Crystal, Symmetry, System, Theory, Result, measured
V2AlC MAX phase, P63/mmc, "Ta substituting for V, 1 in 16", MACE-MPA-0 (machine-learned potential), substitution energy 0.1 eV, -
Mg2Cd3STe4, Cm, "(010) surface, 9.0 Å film", WC, ionization potential 5.6 eV, -
IrCa₄O₆, "R3̄c, rhombohedral", -, r²SCAN, calculated widest gap near the Fermi level 2.785 eV; calculated gap between filled and empty levels 0.000 eV, -
Na2TiF6, P-31m, -, PET-MAD-S 1.6 (machine-learned potential), volume 13 Å³ per atom, Na2TiF6 (P-3m1): volume 13.93 Å³/atom (diffraction)